Compound	Space group	Theory	Remark	Atomic volume [A^3/atom]	lab value
rock-salt CsH	Fm-3m, cubic	r2SCANh	-	32	volume = 32.40 Å³/atom (diffraction)
CrB-type NbB	-	BLYP	-	12	volume = 11.39 Å³/atom (diffraction)
FeB-type TiSi	-	revPBE+D3	-	14	-
rock-salt MnO	Fm-3m	PBEsol	-	10	volume = 10.96 Å³/atom (diffraction)
KAsSe2	Cc, monoclinic	PBEsol	-	31	KAsSe2 (P1): volume = 30.79 Å³/atom (diffraction)
barringerite (Fe2P)	-	HSE06+D3	-	12	volume = 10.77 Å³/atom (diffraction)
PtSe2	P-3m1, trigonal	revPBE	it relaxed far from the starting structure	36	volume = 20.18 Å³/atom (diffraction)
rhombohedral TiF3	R-3c	r2SCAN+rVV10	-	13	volume = 14.53 Å³/atom (diffraction)
AgY	Pm-3m, cubic	PET-OMat (a learned potential that was trained on PBE), at its own relaxed structure and not DFT's	-	24	volume = 23.70 Å³/atom (diffraction)
cubic perovskite IrBaO3	-	HSEsol	-	13	volume = 13.79 Å³/atom (diffraction)
fcc PdH	-	r2SCAN	-	9	volume = 8.52 Å³/atom (diffraction)
ZrW2O8	P213	r2SCAN+rVV10	-	18	volume = 17.44 Å³/atom (diffraction)
MoNa2O4	Fd-3m, cubic	HSEsol	-	13	volume = 13.50 Å³/atom (298 K, diffraction)
cubic TiSrO3	-	vdW-DF2	-	13	volume = 11.85 Å³/atom (diffraction)
KSb	P2_1/c, monoclinic	r2SCAN-L	-	38	volume = 37.39 Å³/atom (diffraction)
ottemannite Sn2S3	-	LDA	-	22	volume = 23.34 Å³/atom (diffraction)